| Crystal | Symmetry | System | lab value | Theory | Remark | Result |
|---|---|---|---|---|---|---|
| monoclinic Pb₄ZnNi₂ | C2/m | - | - | MACE-MPA-0 (machine-learned potential) | - | mean atomic volume 22.9 Å³/atom |
| monoclinic MnMgO₂ | C2/m | neutral Li at an interstitial site (Liᵢ), 32-atom supercell | - | HSE06 | doubtful: the moment doesn't fit the electron count, so bands are partly filled on this k-mesh | calculated widest band gap in the vicinity of the Fermi level 2.740 eV; calculated E_gap (HOMO-LUMO) 0.000 eV; total spin magnetic moment of the cell 0.750 Bohr magnetons; highest spin moment of any atom 4.551 Bohr magnetons |
| delafossite AgInO2 | R-3m | As substituting for In, 1 in 7 | - | PET-OMat-S (machine-learned potential) | - | substitutional energy 1.91 eV |
| black elemental phosphorus | Cmce | C substitutional (C_P), sublattice concentration 1/24 | - | r²SCAN | - | calculated E_gap (HOMO-LUMO) 0.000 eV |
| kesterite copper zinc tin selenide | - | substitutional Re impurity at the Cu site (Re_Cu) (site 1 of 2), sublattice concentration 1/10 | - | PET-MAD-S 1.6 (machine-learned potential) | - | substitutional energy 3.41 eV |
| IrTe5 | - | (010) film, about 8 Å thick, with S for the outermost Te | - | r²SCAN | - | vacuum work function 5.32 eV |
| SrNiTeO6 | P312 | neutral Ar interstitial, 27-atom cell, from the pure elements | - | r²SCAN | - | formation energy 3.90 eV |
| hexagonal CuPtBa₂Sb₂ | P6̄m2 | substitutional Ge impurity at the Sb site (Ge_Sb) (next to 3 Pt), sublattice concentration 1/8 | - | r2SCAN+rVV10+SOC | - | mean density of states in a window of roughly ±0.4 eV centred on EF 0.358 states/eV per atom |
| orthorhombic Ag₂GeSSe₂(100) | Cmc2₁ | film thickness 12.1 Å | - | HSE06 | - | E_surf 0.08 J m⁻² |
| tetragonal Pd₂ZrSr | P4/mmm | - | - | r²SCAN | - | cell length a 3.441 Å; c lattice constant 7.454 Å |
| trigonal potassium bismuth disulfide | P3̄m1 | - | - | MS1 | doubtful: it includes the strain energy of another functional's geometry | heat of formation -0.78 eV per atom |
| monoclinic AlGa₅InSb₇ | Cm | neutral Sb vacancy (V_Sb) (site 7 of 7), 28-atom supercell, referenced to the pure elements | - | N12 | doubtful: it includes the strain energy of another functional's geometry | formation energy 2.81 eV |
| trigonal BiSn₅Cu₄Au₂ | P3m1 | neutral Cu vacancy (V_Cu) (next to 3 Bi, 2 Cu and 3 Sn), 36-atom supercell, referenced to the pure elements | - | HSE06 | doubtful: it includes the strain energy of another functional's geometry | formation energy 0.28 eV |
| TiTaMoIr | F-43m | (110) surface, 6.6 Å film | - | r2SCAN+SOC | - | E_surf 2.95 J m⁻² |
| Ti3FeN | Cmcm | - | - | optPBE-vdW | - | mean density of states in a window of roughly ±0.2 eV centred on EF 0.764 states/eV per atom |
| D022 NbAl3 | I4/mmm | Zn substituting for Nb, 1 in 9 | - | PBEsol | - | substitutional energy 2.81 eV |
| monoclinic Cd₄SeSTe₂ | Pm | - | - | MS1 | - | effective mass of electrons 0.08 m0 |
| cubic Y₄PoTe₃ | Pm3̄m | - | - | r²SCAN | - | mean density of states in a window of roughly ±0.4 eV centred on EF 0.559 states/eV per atom; G_Hill 22.14 GPa; Hill-averaged Young's modulus 59.53 GPa; Poisson's ratio from the Hill-averaged bulk and shear moduli 0.344 |
| CoAl | P213 | - | CoAl (Pm-3m): bulk modulus 162 GPa | r²SCAN | - | K0 182 GPa |
| delta-Al3Ni2 | P-3m1 | - | - | r²SCAN | - | mean density of states in a window of roughly ±0.2 eV centred on EF 0.236 states/eV per atom |
| cubic Au₃SnTa₁₂ | Fm3̄ | - | - | SG4 | - | heat of formation -0.08 eV per atom |
| rhombohedral SnIn₃Au₃ | R3̄ | - | - | r2SCAN+SOC | - | mean density of states in a window of roughly ±0.4 eV centred on EF 0.383 states/eV per atom |
| orthorhombic La₃SiC₂O₉F₃ | Amm2 | - | - | r²SCAN | - | heat of formation -3.09 eV per atom |
| monoclinic CuScSe₂ | P2/m | substitutional I impurity at the Se site (I_Se) (next to 2 Cu and 3 Sc), sublattice concentration 1/16 | - | mBEEF | doubtful: it includes the strain energy of another functional's geometry | substitutional energy 1.56 eV |